Computed values

crystal; symmetry; system; lab value; theory; calculated Eg (direct) [eV]
AsLi2NbO6; R-3, no. 148; -; -; HSE06@PBE; 4.557
GeN4O2Si2Zr; P1, no. 1; -; -; HSE06; 4.797
SSeSn; Cm, no. 8; ε_biax = -2% in the (001) plane; -; r2SCAN+rVV10; 1.025
SnSi3O8; Cmmm; +3.38% shear strain between [010] and [001]; -; r2SCAN; 4.292
HZO; Pc, no. 7; uniaxial [010] strain of +0.8%; -; GW (G₀W₀@PBE); 5.852
AlIn5P6; Cm, no. 8; uniaxial [001] strain of +1.5%; -; r2SCAN; 1.325
CdO2Zn; P3m1, no. 156; -; -; HSE06; 1.240
Ag2AsBiK4; Amm2, no. 38; -; -; TPSS; 1.332
hexagonal LiO; P63/mmc; +1% uniaxial strain along [11-20], other dimensions held; unstrained LiO (P63/mmc): optical gap 3.0 eV (powder, 295 K, UV/Vis diffuse reflectance); GW (G₀W₀@PBE); 5.327
H6Na2O10SSe; P1, no. 1; -; -; PBE0@PBE; 6.889
anti-CdCl2-type cesium oxide; -; ε_biax = -2.4% in the (0001) plane; unstrained Cs2O (R-3m): smallest direct gap 2.2 eV (powder, 4.2 K, optical absorption); HSE06@PBE; 2.966
YSc2AlN4; C2/m; -; -; PBE; 1.223
monoclinic lithium zirconate; -; ε_biax = -3% in the (001) plane; unstrained Li2ZrO3 (C2/c): smallest direct gap 5.5 eV (powder, UV-vis diffuse reflectance); HSE06@PBE; 5.801
Al4SSeTe2; P3m1, no. 156; ε_biax = -1.6% in the (0001) plane; -; PBEsol; 1.135
CdSnO3; R32; -; CdSnO3 (Pnma): optical gap 3.0 eV (at an unstated temperature); LDA; 0.573
Co2PSbZr2; R3m, no. 160; under an applied pressure of 1.5 GPa; -; mBJ; 1.089